Simulation summary

Within PBEsol, orthorhombic FeNbHf (Imma) is found to have a volume of 16.2 Å3/atom.

hexagonal NbNaS2 (P-6m2) was studied in r2SCAN, where its volume equals 17.9 Å3/atom. Experimentally, NbNaS2 (P63/mmc) has a volume of 17.81 Å³/atom (diffraction).

Within r²SCAN+SOC, orthorhombic AuK2Br3Cl (Amm2) is found to have a volume of 33.0 Å3/atom.

Within LDA, monoclinic AgNi4Sb (C2/m) is found to have a volume of 12.6 Å3/atom.